Calculated properties

A (100) slab of orthorhombic ClCsO3 (space group Pmn21) (9.8 Å thick) was studied in HSE06@PBE, where its computed smallest direct gap equals 6.710 eV. A sheet of BiSbTe3 (space group R3m) (2 layers) was studied in HSE06@PBE, where its computed smallest direct gap equals 0.724 eV. Within HSE03, a sheet of PtS2 (space group P-3m1) (3 layers) is found to have a computed smallest direct gap of 1.597 eV. When bulk As2Te3 (C2/m) is measured, the band gap is 1.0 eV (298 K). A (100) slab of monoclinic diarsenic tritelluride (7.0 Å thick) was studied in DFT-PBE, where its computed smallest direct gap equals 0.765 eV. When GaInO3 (β-Ga2O3 type, C2/m) is measured, the band gap is 3.3 eV (approximate). GaInO3 II was studied in HSE06@PBE, where its computed smallest direct gap equals 3.396 eV. The (11-20) surface of Ga2AlAsSb2 (space group P3m1) (6.4 Å film) was studied in DFT-PBEsol (remark: doubtful: the gap is so narrow that the bands may be crossed or inverted), where its computed smallest direct gap equals 0.304 eV. When CdS (P63mc) is measured, the band gap is 2.5 eV (298 K). Within HSE06@PBE, hexagonal cadmium monosulfide is found to have a computed smallest direct gap of 1.997 eV. rhombohedral Sb2SnTe4 (space group R-3m) was studied in hybrid DFT (HSE06), where its computed smallest direct gap equals 0.441 eV. An atomically thin sheet of monoclinic Bi3S2SbSe3Te (space group Cm) (1 ML) was studied in HSE06@PBE, where its computed smallest direct gap equals 1.587 eV. Within DFT (LDA), the (010) surface of GeSi2N4 (space group P21/m) (7.5 Å film) is found to have a computed smallest direct gap of 0.892 eV. A sheet of Sn3Ge5S3Se5 (space group Pm) (1 layer) was studied in DFT (LDA), where its computed smallest direct gap equals 0.991 eV. In the lab, bulk SnSe (orthorhombic (GeS-type, Pnma)) shows a smallest direct gap of 1.07 eV (single crystal, 20 K, photoreflectance). Within DFT-PBEsol, a (110) slab of rock-salt stannous selenide (space group Fm-3m) (4.2 Å thick) is found to have a computed smallest direct gap of 1.385 eV. Measurements on bulk Si (Fd-3m) find a smallest direct gap of 3.4 eV (298 K, at Γ). Within DFT-PBE, a (111) slab of elemental silicon (film thickness: 9.5 Å, termination: H) is found to have a computed smallest direct gap of 1.760 eV. Within PBE+D3(BJ), monoclinic GeS8Sn3 (space group P2/m) is found to have a computed smallest direct gap of 0.995 eV. Within optB88-vdW, a (110) slab of monoclinic GaK3P2 (space group C2/c) (21.8 Å thick) is found to have a computed smallest direct gap of 1.053 eV. In experiments on bulk In2S3 (β, tetragonal, spinel type, I41/amd), the smallest direct gap is 2.03 eV. A (0001) slab of ε-diindium trisulfide (11.7 Å thick) was studied in PBE0@PBE, where its computed smallest direct gap equals 2.389 eV. Experimentally, bulk SiO2 (P42/mnm) has an optical gap of 8.75 eV (single crystal, 290 K, optical absorption threshold). Within HSE06@PBE, the (110) surface of orthorhombic tridymite (SiO2) (space group C2221) (4.4 Å film) is found to have a computed smallest direct gap of 7.307 eV. In the lab, bulk SnO (P4/nmm) shows a smallest direct gap of 2.27 eV. Within rev-vdW-DF2, an atomically thin sheet of tetragonal tin(II) oxide (1 ML) is found to have a computed smallest direct gap of 3.120 eV. Measurements on bulk GaAs (cubic, F-43m) find a band gap of 1.4 eV (298 K). Within PBE0@PBE, a (10-10) slab of wurtzite gallium monoarsenide (space group P63mc) (6.9 Å thick) is found to have a computed smallest direct gap of 2.433 eV. The (110) surface of TiPtSi (space group F-43m) (10.4 Å film) was studied in HSEsol, where its computed smallest direct gap equals 0.539 eV. As measured, CuInSe2 (I-42d) has a band gap of 1.05 eV (optical absorption). Within HSEsol, chalcopyrite copper indium selenide is found to have a computed smallest direct gap of 0.665 eV. When Ga0.75Al0.25As (alloy, F-43m) is measured, the band gap is 1.81 eV (film, 300 K, direct, reflectivity). A (010) slab of monoclinic AlAs4Ga3 (space group Cm) (7.9 Å thick) was studied in PBE0@PBE, where its computed smallest direct gap equals 2.990 eV. The (110) surface of Li4BaP2 (space group I41/amd) (8.2 Å film) was studied in DFT-PBEsol, where its computed smallest direct gap equals 0.212 eV. When bulk LaScO3 (Pnma) is measured, the band gap is 6.0 eV (onset of optical conductivity). Within B3LYP, a (100) slab of perovskite lanthanum scandium oxide (8.6 Å thick) is found to have a computed smallest direct gap of 5.210 eV. A (100) slab of tetragonal CdTe5Zn4 (space group I-4m2) (4.4 Å thick) was studied in DFT-PBEsol, where its computed smallest direct gap equals 2.068 eV. Within DFT-PBEsol, a (100) slab of orthorhombic As2Ba2Cd (space group Cmc21) (6.8 Å thick) is found to have a computed smallest direct gap of 0.749 eV. Within PW91, the (010) surface of In6P3Sb2As (space group Cm) (6.5 Å film) is found to have a computed smallest direct gap of 0.759 eV. Experiment gives bulk SnO2 (rutile, P42/mnm) a band gap of 3.5 eV. The (0001) surface of SnO2 (space group P3121) (8.3 Å film) was studied in DFT-PBEsol, where its computed smallest direct gap equals 1.848 eV. In the lab, AlN (F-43m) shows a smallest direct gap of 5.93 eV (film, spectroscopic ellipsometry). Within HSE06@PBE, the (110) surface of AlN (space group F-43m) (6.2 Å film) is found to have a computed smallest direct gap of 3.916 eV. Within hybrid DFT (HSE06), WMo2Si6 (space group C222) is found to have a computed smallest direct gap of 1.099 eV. monoclinic KSbSe2 (space group P2/c) was studied in DFT (LDA), where its computed smallest direct gap equals 1.136 eV. A (001) slab of monoclinic lutetium orthotantalate (space group P2/c) (5.2 Å thick) was studied in DFT-PBE, where its computed smallest direct gap equals 3.204 eV.